First-principles data

| Crystal | Space group | Case | lab value | Theory | Remark | Net moment [μB per atom] |
|---|---|---|---|---|---|---|
| Co$_4$NiAl$_5$ | P4/mmm | (101) slab, slab thickness = 11.0 Å | - | PBEsol | - | 0.20 |
| Cs$_2$CuMnCl$_6$ | I4/mmm | - | - | TM | - | 0.40 |
| MgLa$_2$IrO$_6$ | P2$_1$/c | (010) slab, slab thickness = 8.4 Å | - | PBEsol | - | 0.10 |
| Ba$_2$UMnS$_2$O$_4$ | I4/mmm | - | - | SOGGA | - | 0.50 |
| Hf$_2$Co$_2$In | - | film with its surfaces parallel to the (100) planes, slab thickness of about 7 Å, indexed in the ordered cell, Co atoms nearest the surface replaced with Mn | - | r2SCAN | - | 0.78 |
| LiTbSe2 | R-3m | - | - | vdW-DF2 | - | 1.50 |
| TiCo3 | P63/mmc | (10-10) surface, 10.9 Å film | - | PBEsol | - | 0.71 |
| VPtSe3Te | Pm | free-standing 2D crystal, 2 layers | - | TM | - | 0.17 |
| FeIr$_2$Rh | I4/mmm | (100) slab, slab thickness = 5.7 Å | - | r2SCAN | - | 1.00 |
| WB | - | film with its surfaces parallel to the (100) planes, approx. thickness 10 Å, Fe instead of the outermost W | - | HSE06 | - | 0.41 |
| Co3AgCu3 | R3m | (11-20) surface, 5.1 Å film | - | r2SCAN | - | 0.83 |
| Fe$_7$GaAl$_4$ | P$\bar{3}$m1 | - | - | LDA | - | 1.14 |
| L10 CoPt | - | - | net moment 1.2 μB/atom | r2SCAN | - | 1.21 |
| ThCr2Si2-type NpFe$_2$Ge$_2$ | - | (100) slab, slab thickness = 4.0 Å | - | rev-vdW-DF2 | - | 0.21 |
| PuTe$_2$ | P4/nmm | - | - | PBEsol | - | 1.71 |
| VSn$_2$PtS$_8$ | Cm | ultrathin sheet, 2L | - | r2SCAN | - | 0.08 |
| CoCu | R$\bar{3}$m | (0001) slab, slab thickness = 16.4 Å | - | PBEsol | - | 0.80 |
| Co$_3$NiCu$_2$ | P$\bar{6}$m2 | (11$\bar{2}$0) slab, slab thickness = 6.2 Å | - | r2SCAN | - | 1.04 |
| Ag2NiGaF8 | Cmmm | (010) surface, 3.7 Å film | - | HSE06 | - | 0.08 |
| MoMnGaC | P$\bar{3}$m1 | (11$\bar{2}$0) slab, slab thickness = 5.9 Å | - | HSE06 | - | 0.86 |
| AgCrTe$_2$ | R$\bar{3}$m | (11$\bar{2}$0) slab, slab thickness = 5.9 Å | - | MGGAC | - | 0.75 |
| MoTlOCl$_4$ | C2 | - | - | r²SCAN+rVV10 | - | 0.14 |
| CrAs$_2$ | C2/m | (100) slab, slab thickness = 7.6 Å | - | PBEsol | - | 0.29 |
| ZrCoC | P-62m | (10-10) surface, 5.1 Å film | - | r²SCAN+SOC | - | 0.32 |
| URhIn | P-62m | - | - | HISS | - | 0.79 |
| YMn2Si2 | I4/mmm | (100) slab, 7.7 Å film | - | HSE12 | - | 1.43 |
| Ni7Cu2 | P-62m | (10-10) surface, 11.7 Å film | - | BEEF-vdW | - | 0.44 |
| FePt$_2$Au | - | film with its surfaces parallel to the (11$\bar{2}$0) planes, approx. thickness 8 Å, Li instead of the outermost Au | - | r2SCAN | - | 0.99 |
| MnFeGe | Pmmn | (010) surface, 5.7 Å film | - | LDA | - | 1.78 |
| MnRhP | Pnma | (010) slab, slab thickness = 5.4 Å | - | PBEsol | - | 1.05 |
| KGdTe2 | R-3m | (11-20) surface, 8.9 Å film | - | HSE12 | - | 1.75 |
| Ir$_3$Co$_4$ | P$\bar{1}$ | (001) slab, slab thickness = 11.6 Å | - | HSE06 | doubtful: the cells may be in different spin or electronic states, so their differences needn't come from the stated change | 1.61 |